{"formula": "Ca₂AuBi", "sg": "P2₁/m, monoclinic", "xc": "DFT-r2SCAN", "density [g cm⁻³]": 7.07, "energy above the convex hull of competing phases [meV per atom]": 4, "atomisation energy per atom [eV/atom]": 3.44}
{"formula": "CaZn₃Mn₄O₁₂", "sg": "Im3̄, cubic", "xc": "DFT-PBE", "magnetic moment [μ_B/atom]": 0.0}
{"formula": "NiCuAl₂", "sg": "Fm3̄m, cubic", "xc": "DFT-PBE", "volume per atom [A^3/atom]": 13}
{"formula": "Hf₂SnO₆", "sg": "Pnnm, orthorhombic", "case": "start: r²SCAN", "xc": "GW (G0W0@r2SCAN)", "computed energy band gap [eV]": 5.4}
{"formula": "LuBi₂O₄I", "sg": "P4/mmm, tetragonal", "xc": "r2SCAN+rVV10", "formation energy per atom [eV/atom]": -2.1}
{"formula": "MgBe2H6", "sg": "C2", "xc": "DFT-r2SCAN", "electronic part of the relative permittivity at the r²SCAN level": 3.03}
{"formula": "Ge", "xc": "DFT-HSE06", "computed minimum direct band gap [eV]": 0.88}
{"formula": "Cs₂TlScF₆", "sg": "Fm3̄m, cubic", "xc": "DFT-r2SCAN", "formation energy per atom [eV/atom]": -3.3}
{"formula": "NaGaS₂", "sg": "I4̄2d, tetragonal", "xc": "r2SCAN+rVV10", "density [g cm⁻³]": 2.93, "energy above the convex hull of competing phases [meV per atom]": -44, "atomisation energy per atom [eV/atom]": 3.70}
{"formula": "Nd₂Zn₄Sb₂As₃", "sg": "R3̄m, rhombohedral", "xc": "DFT-r2SCAN", "density [g cm⁻³]": 6.24, "energy above the convex hull of competing phases [meV per atom]": 20, "DOS at EF [per eV per atom]": 0.19}
{"formula": "alpha-NaAlO₂", "xc": "evGW0 from r2SCAN", "lowest direct quasiparticle bandgap at the evGW₀ level [eV]": 8.85}
{"formula": "MgF₂·5H₂O", "sg": "P1̄, triclinic", "xc": "DFT-r2SCAN", "electronic part of the relative permittivity at the r²SCAN level": 2.02}
{"formula": "NaCrVF₆", "sg": "P3̄1c, trigonal", "xc": "DFT-PBE", "magnetic moment [μ_B/atom]": 0.7}
{"formula": "Mg2P2O7·2H2O", "sg": "C2", "xc": "DFT-r2SCAN", "magnetic moment [μ_B/atom]": 0.0}
{"formula": "AlCr₂O₅", "sg": "C2/c, monoclinic", "xc": "DFT-PBE", "magnetic moment [μ_B/atom]": 0.0}
{"formula": "2H-LaBr₂", "case": "compare: mixture", "expt.": "volume = 33.71 Å³/atom (diffraction)", "xc": "DFT-PBEsol", "GGA-PBEsol atomic volume [A^3/atom]": 34.08, "E_f (PBEsol) [eV/atom]": -1.788, "largest atomic magnetic moment calculated with the PBEsol functional [μ_B]": 0.34}
{"formula": "TlFeO₃", "sg": "P6₃/mmc, hexagonal", "xc": "r2SCAN+rVV10", "density [g cm⁻³]": 8.26, "energy above the convex hull of competing phases [meV per atom]": 29, "atomisation energy per atom [eV/atom]": 4.43}
{"formula": "Ba₂PrNbO₆", "sg": "P2₁/c, monoclinic", "xc": "DFT-r2SCAN", "formation energy per atom [eV/atom]": -3.3}
{"formula": "GeVO₃", "sg": "R3̄, rhombohedral", "xc": "r2SCAN+U", "computed minimum direct band gap [eV]": 1.84}
{"formula": "NiF₂", "sg": "P3̄m1, trigonal", "expt.": "NiF2 (P42/mnm): volume = 11.11 Å³/atom (diffraction)", "xc": "r2SCAN+U+rVV10", "volume per atom [A^3/atom]": 11}
{"formula": "IrCu", "sg": "P6̄m2, hexagonal", "xc": "DFT-r2SCAN", "shear modulus G [GPa]": 95, "modulus of elasticity in tension [GPa]": 254}
{"formula": "RbVI3", "sg": "P63/mmc", "xc": "r2SCAN+rVV10", "density [g cm⁻³]": 4.65, "energy above the convex hull of competing phases [meV per atom]": 1, "atomisation energy per atom [eV/atom]": 3.22}
{"formula": "RuIr", "sg": "P6̄m2, hexagonal", "xc": "DFT-r2SCAN", "volume per atom [A^3/atom]": 14}
{"formula": "HoAsS", "sg": "Pnma, orthorhombic", "xc": "DFT-PBE", "bulk modulus B0 [GPa]": 85}
{"formula": "Ta2VCAs", "sg": "Cmcm", "xc": "DFT-r2SCAN", "magnetic moment [μ_B/atom]": 0.0}
{"formula": "elpasolite Rb₂NaGdF₆", "xc": "DFT-PBE", "computed minimum direct band gap [eV]": 5.38}
{"formula": "ramsdellite TiO₂", "sg": "Pnma, orthorhombic", "expt.": "TiO2 (phase not stated): Young's modulus = 289.4 GPa (single crystal); TiO2 (tetragonal): shear modulus = 113 GPa (293 K, polycrystal average from single-crystal data)", "xc": "r2SCAN+rVV10", "shear modulus G [GPa]": 62, "modulus of elasticity in tension [GPa]": 152}
{"formula": "CH3NH3GeCl3", "sg": "R3m", "xc": "derived from G0W0@HSE06", "G₀W₀ quasiparticle gap opening relative to HSE06 [eV]": 1.55}
{"formula": "Rb₂PdI₃Cl", "sg": "Amm2, orthorhombic", "xc": "r2SCAN+rVV10", "volume per atom [A^3/atom]": 40}
{"formula": "HfPtAl", "sg": "P63/mmc", "xc": "DFT-r2SCAN", "formation energy per atom [eV/atom]": -1.0}
{"formula": "Y(NH₂)Te", "sg": "Pnma, orthorhombic", "xc": "r2SCAN+rVV10", "volume per atom [A^3/atom]": 17}
{"formula": "BiNbO₄", "sg": "Cc, monoclinic", "expt.": "BiNbO4 (P-1): volume = 13.55 Å³/atom (diffraction)", "xc": "r2SCAN+U", "volume per atom [A^3/atom]": 14}